{"formula": "tetragonal Au1 Ir2 Mg2 Sc5", "sg": "P4/mbm, No. 127", "xc": "r²SCAN", "average volume per atom [Å³ per atom]": 21}
{"formula": "monoclinic La3 Mg2 Sn4", "sg": "C2/m, No. 12", "xc": "r²SCAN", "average volume per atom [Å³ per atom]": 29}
{"formula": "FeCO3", "sg": "C2/c", "expt.": "FeCO3 (R-3c): volume 9.77 Å³/atom (diffraction)", "xc": "r2SCAN+U", "average volume per atom [Å³ per atom]": 10}
{"formula": "LaRhO3", "sg": "Pnma", "expt.": "volume 12.43 Å³/atom (294 K, diffraction)", "xc": "r²SCAN", "average volume per atom [Å³ per atom]": 13}
{"formula": "α-OsP4", "sg": "P21/c, No. 14", "xc": "r²SCAN", "average volume per atom [Å³ per atom]": 16}
{"formula": "SrNi3Au2", "sg": "P6/mmm", "xc": "r²SCAN", "average volume per atom [Å³ per atom]": 17}
{"formula": "tetragonal Au7 Ge2 In1", "sg": "I4/mmm, No. 139", "xc": "r²SCAN", "average volume per atom [Å³ per atom]": 19}
{"formula": "monoclinic Ca1 Ni2 Sn2", "sg": "C2/m, No. 12", "xc": "r²SCAN", "average volume per atom [Å³ per atom]": 20}
{"formula": "cubic Ga1 Pd1 Si1", "sg": "F-43m, No. 216", "xc": "r²SCAN", "average volume per atom [Å³ per atom]": 17}
{"formula": "V2RuGa", "sg": "Immm", "xc": "r²SCAN", "average volume per atom [Å³ per atom]": 13}
{"formula": "monoclinic Ac1 Rb1 S4 Sn1", "sg": "P21/m, No. 11", "xc": "r2SCAN+rVV10", "average volume per atom [Å³ per atom]": 30}
{"formula": "orthorhombic N1 O1 Sc4", "sg": "Imma, No. 74", "xc": "r²SCAN", "average volume per atom [Å³ per atom]": 16}
{"formula": "orthorhombic Fe6 Ni5 Zn1", "sg": "Cmmm, No. 65", "xc": "r²SCAN", "average volume per atom [Å³ per atom]": 11}
{"formula": "AuGe2Se2", "sg": "C2/m", "xc": "r2SCAN+rVV10", "average volume per atom [Å³ per atom]": 23}
{"formula": "monoclinic Br1 Cl7 Sc3", "sg": "Cm, No. 8", "xc": "r2SCAN+rVV10", "average volume per atom [Å³ per atom]": 25}
{"formula": "Ni6Pt2Sb", "sg": "P-1", "xc": "r²SCAN", "average volume per atom [Å³ per atom]": 13}
{"formula": "triclinic K2 O18 Te4 U3", "sg": "P-1, No. 2", "xc": "r²SCAN", "average volume per atom [Å³ per atom]": 16}
{"formula": "monoclinic Mn1 P2 S6", "sg": "C2, No. 5", "xc": "r2SCAN+rVV10", "average volume per atom [Å³ per atom]": 21}
{"formula": "tetragonal Au3 Ge4 La2 Mg1", "sg": "P-4m2, No. 115", "xc": "r²SCAN", "average volume per atom [Å³ per atom]": 21}
{"formula": "tetragonal Mn1 V2 W1", "sg": "P4/mmm, No. 123", "xc": "r²SCAN", "average volume per atom [Å³ per atom]": 14}
{"formula": "hexagonal Al1 Si1 Sr1", "sg": "P63/mmc, No. 194", "xc": "r²SCAN", "average volume per atom [Å³ per atom]": 25}
{"formula": "orthorhombic Ag5 Ir1 Y6", "sg": "Cmmm, No. 65", "xc": "r²SCAN", "average volume per atom [Å³ per atom]": 23}
{"formula": "Ti2Ir3Al", "sg": "Cmmm", "xc": "r²SCAN", "average volume per atom [Å³ per atom]": 15}
{"formula": "Pt2HfGa", "sg": "Fm-3m", "xc": "r²SCAN", "average volume per atom [Å³ per atom]": 17}
{"formula": "orthorhombic Ag3 Ba3 Ca2", "sg": "Cmcm, No. 63", "xc": "r²SCAN", "average volume per atom [Å³ per atom]": 37}
{"formula": "monoclinic C18H8O2S2", "sg": "P21/c, No. 14", "xc": "r2SCAN+rVV10", "average volume per atom [Å³ per atom]": 10}
{"formula": "orthorhombic La3 N1 Pt1", "sg": "Pnma, No. 62", "xc": "r²SCAN", "average volume per atom [Å³ per atom]": 25}
{"formula": "orthorhombic Al6 Fe5 Zn1", "sg": "Cmmm, No. 65", "xc": "r²SCAN", "average volume per atom [Å³ per atom]": 13}
{"formula": "monoclinic C5H13NO", "sg": "P21/c, No. 14", "expt.": "volume 8.20 Å³/atom (205 K, diffraction)", "xc": "r2SCAN+rVV10", "average volume per atom [Å³ per atom]": 7}
{"formula": "MgRhAuZn", "sg": "Pmmm", "xc": "r²SCAN", "average volume per atom [Å³ per atom]": 15}
{"formula": "tetragonal Pt2 S4 Sb1", "sg": "I41/a, No. 88", "xc": "r²SCAN", "average volume per atom [Å³ per atom]": 19}
{"formula": "monoclinic Ba5 Pu1 S6", "sg": "C2/m, No. 12", "xc": "r2SCAN+rVV10", "average volume per atom [Å³ per atom]": 31}